Compound; Space group; Case; experiment; Theory; Remark; Result
C18H14O2S2; P-1; at 4 GPa; C18H14O2S2 (P-1) at ambient pressure: volume = 10.94 Å³/atom (293 K, diffraction); PET-MAD-S 1.6+D3(BJ) (machine-learned potential); -; atomic volume 8 Å³/atom
Ni2AgSn; Amm2; -; -; SCAN; doubtful: it includes the strain energy of another functional's geometry; formation energy 0.1 eV per atom
Hf2GeSiO8; I-4; -; -; r2SCAN meta-GGA; -; conduction-band effective mass 1.40 m0
Zr2PdAu3; P4mm; -; -; MACE-MPA-0 (machine-learned potential); -; bulk modulus B 150 GPa
Ni2GeSe4; Fd-3m; -; -; HSE06 hybrid DFT; doubtful: the run may have ended in a false, metastable or unconverged electronic or spin state; calculated E_gap 0.0 eV
V4Cd5O12; C2/c; -; -; r2SCAN+rVV10; -; formation energy -2.0 eV per atom
CrPt2In; P4/mmm; -; -; r2SCAN meta-GGA; -; maximum spin magnetic moment on a single atom 3.786 Bohr magnetons
MgS; P63mc; started as P63mc; -; DFT (PBEsol); -; "Voigt–Reuss–Hill shear modulus 18.21 GPa; modulus of elasticity (Hill average) 49.48 GPa; elastic stiffness coefficient c11 84.67 GPa; elastic stiffness coefficient c12 50.75 GPa; elastic stiffness coefficient c13 40.18 GPa"
KMgBiI6; P312; -; -; DFT (PBEsol); -; conduction-band effective mass 0.91 m0
In2AlN3; P3m1; +1.5% uniaxial strain along [0001]; -; r2SCAN meta-GGA; -; conduction-band effective mass 0.11 m0
TaPd6Al; P4/mmm; uniaxially strained by -1% along [001]; -; PET-OMat-S (machine-learned potential); -; "strain-induced change in total energy 0.697 meV per atom; uniaxial stress (tension positive) -1.423 GPa"
Zr6FeGaSn; P-6; (0001) biaxial strain, ε = -1%; -; DFT (PBEsol); -; "DOS within ~0.2 eV of EF 1.139 states/eV per atom; strain-induced change in total energy 2.135 meV per atom; average in-plane stress (σxx + σyy)/2 (tensile > 0) -1.511 GPa"
MnFe4Co3; Pmm2; -; -; HSE06 hybrid DFT; doubtful: it relaxed to a cell whose proportions differ from the given one's by over 8%; calculated E_gap 0.0 eV
Ba2LaTaO6; R-3; -; -; HSE06 hybrid DFT; -; "lattice parameter a 6.138 Å; c lattice constant 14.79 Å; crystallographic density Dx 7.128 g/cm3; mean nearest-neighbor separation 2.179 Å"
C14N2H6SeO; P1; -; -; rVV10; -; calculated minimum direct energy gap 1.713 eV
Ca2Cu3AlGe4; P-4m2; -; -; optB88-vdW; -; DOS within ~0.2 eV of EF 0.264 states/eV per atom
NbMo3C4; Fmm2; -; -; r2SCAN+rVV10; doubtful: it includes the strain energy of another functional's geometry; formation energy -0.2 eV per atom
C4Cl4S3; P-1; -; volume = 21.18 Å³/atom (180 K, diffraction); optPBE-vdW; -; atomic volume 22 Å³/atom
Ca3Cd2AsP3; Cm; -; -; r2SCAN meta-GGA; -; DOS within ~0.2 eV of EF 0.064 states/eV per atom
SnPt2SSe5; P3m1; -; -; r2SCAN-L; doubtful: it includes the strain energy of another functional's geometry; formation energy -0.4 eV per atom
C4H12F4O2Se2Sn2; P-1; at 1 GPa; -; r2SCAN+D3(BJ); -; lowest optical-branch frequency at the BZ center (negative for an imaginary mode) 55.25 cm⁻¹
K2Ag2CuPdS4; Cm; -; -; HSE06 hybrid DFT; -; calculated E_gap 0.0 eV
Ca6Pt2Au; P-31m; in the Sr6Pt2Au lattice; -; DFT (PBEsol); -; DOS within ~0.2 eV of EF 0.620 states/eV per atom
Ti2Co3Al; P4/mmm; -; -; PBEsol+DMFT; -; "highest long-lived on-site d-electron moment in the paramagnetic (PM) phase 0.516 Bohr magnetons; maximum short-time (τ = 0) d-shell moment 1.606 Bohr magnetons; mass enhancement factor 1.607"
Mg2Cd3SeTe4; I4mm; -; -; DFT-LDA; doubtful: it includes the strain energy of another functional's geometry; formation energy -0.5 eV per atom
Y4BiTe3; Fmmm; -; -; EV93; -; DOS within ~0.4 eV of EF 0.532 states/eV per atom
Pt2Pd3Ni3; Pmmm; in the Fe2Pd3Ni3 lattice; -; r2SCAN meta-GGA; doubtful; bulk modulus B 291 GPa
MnRh5Cu2; I4/mmm; (100) biaxial strain, ε = +1.6%; -; DFT (PBEsol); -; "DOS within ~0.2 eV of EF 1.016 states/eV per atom; spin polarization P close to the Fermi level 25.44 %; maximum spin magnetic moment on a single atom 2.494 Bohr magnetons; strain-induced change in total energy 6.836 meV per atom; average in-plane stress (σxx + σyy)/2 (tensile > 0) 5.033 GPa"
RbZnInCl6; P312; -; -; PBEsol+D3; -; atomic volume 28 Å³/atom
Al2Se3S2; Cm; -; -; PET-OMAD-S (machine-learned potential); without LO-TO splitting; maximum zone-center phonon frequency (no LO-TO splitting) 457 cm⁻¹
LiMgPdSn-type CrFeCoGe; -; biaxially strained by +1.6% in the (001) plane, cell otherwise fixed; -; r2SCAN+rVV10; doubtful: the cells may be in different spin or electronic states, so their differences needn't come from the stated change; "DOS within ~0.2 eV of EF 0.541 states/eV per atom; average in-plane stress (σxx + σyy)/2 (tensile > 0) 6.254 GPa"
Y2Ni2CGe2; C2/m; -; -; PBEsol+DMFT; -; "highest long-lived on-site d-electron moment in the paramagnetic (PM) phase 0.067 Bohr magnetons; maximum short-time (τ = 0) d-shell moment 1.047 Bohr magnetons; mass enhancement factor 1.119"